Simulation summary

[DFT (PBEsol)] AsNaTe₂ (R3̄m): density = 5.242 g/cm³, mean distance to the nearest neighbour = 2.966 Å, lattice constant a = 4.151 Å, lattice constant c = 22.48 Å, mean distance from the Te site to its 6 nearest neighbours = 3.050 Å
[DFT (PBEsol)] Co₂LaSi₂ (Fmmm) (remark: doubtful: it relaxed to a cell whose proportions differ from the given one's by over 8%): volume = 16 Å³ per atom [expt.: Co2LaSi2 (I4/mmm): volume = 16.27 Å³/atom (diffraction)]
[DFT (r2SCAN)] Nb₄Rh₄SbSn₃ (P4̄3m), (111) plane strained biaxially by +1%, remaining dimensions unchanged (remark: without LO-TO splitting): highest zone-center phonon frequency = 213 cm⁻¹
[MACE-MPA-0 (machine-learned potential)] A15 Ta3Au (Pm-3n), -1% biaxial strain in the (001) plane: energy relative to the unstrained cell = 3.406 meV/atom, mean in-plane stress, positive in tension = -3.158 GPa
[PET-OMAD-S (machine-learned potential)] HgSn2Se2Te (P3m1): bulk modulus = 52 GPa
[DFT (r2SCAN)] Mo₈NbTaW₂ (P1̄): density = 12.17 g/cm³, mean distance to the nearest neighbour = 2.729 Å, lattice constant a = 5.268 Å, lattice constant b = 6.349 Å, lattice constant c = 6.931 Å, mean distance from Nb to its 8 nearest neighbours = 2.770 Å
[DFT (r2SCAN)] HfNbPd (P4/nmm): density of states within about 0.4 eV of the Fermi level = 0.734 states/eV per atom
[SOGGA11] alpha-Cl₂Zn: mean electronic relative permittivity = 2.698, long-wavelength refractive index (mean over directions) = 1.643, birefringence (extraordinary less ordinary index) = 0.024 [expt.: refractive index = 1.713 (α, at 589 nm, higher of two principal indices)]
[hybrid DFT (HSE06)] GeSiTa₂V₂ (P4mm): density of states within about 0.2 eV of the Fermi level = 0.391 states/eV per atom
[GW (G₀W₀@r²SCAN)] CaGe₃S₄ (Pm), +2.4% equibiaxial strain in (010): calculated band gap = 1.2 eV
[DFT (r2SCAN)] CHfN₃Ta₃ (P3m1): resistivity at 300 K = 50 μΩ cm
[MACE-MPA-0 (machine-learned potential)] Cu₂PdPt (Fm3̄m): formation energy = -0.1 eV per atom
[vdW-DF-C09] NiSiZr₂ (P2₁/m): calculated band gap = 0.0 eV
[MACE-MPA-0 (machine-learned potential)] BCoPtY₂ (P4/mmm), (110) plane strained biaxially by +3%, remaining dimensions unchanged (remark: without LO-TO splitting): highest zone-center phonon frequency = 601 cm⁻¹
[evGW0@r²SCAN] CCuN (P6mm): calculated band gap = 1.9 eV
[DFT (r2SCAN)] Cd₂Se₃TeZn₂ (Pm), +4.5% shear, axes [001] and [010] (remark: without LO-TO splitting): highest zone-center phonon frequency = 206 cm⁻¹
[hybrid DFT (HSE06)] AlInLi₂S₃Se (P1), -0.8% equibiaxial strain in (001) (remark: without LO-TO splitting): highest zone-center phonon frequency = 432 cm⁻¹
[SevenNet-0 (machine-learned potential)] Ta3Mo2 (R-3m): volume = 17 Å³ per atom
[hybrid DFT (HSE06)] LiPSn (R3̄m) (remark: doubtful: it includes the strain energy of another functional's geometry): formation energy = -0.4 eV per atom
[optB88-vdW] Ba2IrNi (R3m): density of states within about 0.2 eV of the Fermi level = 0.754 states/eV per atom, mean Fermi velocity = 2.567 10⁵ m/s, largest spin moment on one atom = 0.000 μB
[DFT (PBEsol)] CSn (P4₂/mnm): lowest optical phonon at the zone centre (negative if imaginary) = 45.27 cm⁻¹
[hybrid DFT (HSE06)] Ba₆Ca₃Mg₂Sr (Imm2): density of states within about 0.4 eV of the Fermi level = 1.039 states/eV per atom, energy of mixing from Ba2SrCa and Ba2MgCa in the F-43m structure = 23.70 meV/atom
[DFT (PBEsol)] Pt₃Ru (Pm3̄m): bulk modulus = 303 GPa
[mBEEF] ordered Ba₀.₇₅Ca₀.₂₅S (Cmmm): volume = 31 Å³ per atom
[DFT (PBEsol)] LiMgSb (P6₃mc): formation energy = -0.5 eV per atom
[SevenNet-l3i5 (machine-learned potential)] RbScSe₂ (R3̄m): shear modulus (Hill average) = 20.76 GPa, Young's modulus (Hill average) = 52.54 GPa, elastic constant C11 = 66.96 GPa, elastic constant C12 = 22.79 GPa, elastic constant C13 = 21.90 GPa, elastic constant C33 = 68.93 GPa
[DFT (PBEsol)] ScTiN (P-6m2): elastic constant C33 = 252.9 GPa, elastic constant C44 = 51.80 GPa, Drude plasma energy (mean over directions) = 2.245 eV, Drude plasma energy (in the basal plane) = 2.379 eV, Drude plasma energy (along c) = 1.949 eV, resistivity times mean free path, ρλ (mean over directions) = 29.81 10⁻¹⁶ Ω m²
[rigid-ion Morse (force field)] CaO₃Ti (R3̄): volume = 12 Å³ per atom [expt.: CaO3Ti (Pnma): volume = 11.18 Å³/atom (298 K, diffraction)]
[DFT (r2SCAN)] Mo₁₀TaTi (C2/m): mean distance from Ti to its 8 nearest neighbours = 2.744 Å, mean distance from Ta to its 8 nearest neighbours = 2.753 Å
[DFT (r2SCAN)] F₆NiRb₂ (Fm3̄m): density = 3.868 g/cm³, mean distance to the nearest neighbour = 2.052 Å, lattice constant a = 8.388 Å, mean distance from the Rb site to its 12 nearest neighbours = 2.982 Å [expt.: a = 8.462 Å (diffraction)]
[DFT-LDA] Al₂GaN₄Sc (Cm): hole mass (harmonic mean over directions) = 2.134 m_e
[DFT (r2SCAN)] BiCuO2 (P63/mmc): density = 7.348 g/cm³, mean distance to the nearest neighbour = 1.951 Å, lattice constant a = 3.720 Å, lattice constant c = 11.48 Å, mean distance from the Bi site to its 6 nearest neighbours = 2.399 Å